beta-ThCl4: calculated and measured properties

### Cohesive energy
| source | value | notes |
|---|---|---|
| r2SCAN+rVV10 | 4.89 eV/atom | calculated |
| r2SCAN | 4.74 eV/atom | calculated |
| PBE | 4.61 eV/atom | calculated |
| experiment | 4.75 eV per atom | heats of formation |

### Density
| source | value | notes |
|---|---|---|
| r2SCAN | 4.48 g/cm³ | calculated |
| PBE | 4.36 g/cm³ | calculated |
| r2SCAN+rVV10 | 4.6 g/cm³ | calculated |
| experiment | 4.59 g/cm³ | tetragonal, 298 K |
| experiment | 4.6 g/cm³ | tetragonal |

### Lattice constant c
| source | value | notes |
|---|---|---|
| r2SCAN | 7.601 Å | calculated |
| experiment | 7.46 Å | β |
| experiment | 7.468 Å | tetragonal |
| experiment | 7.465 Å | diffraction |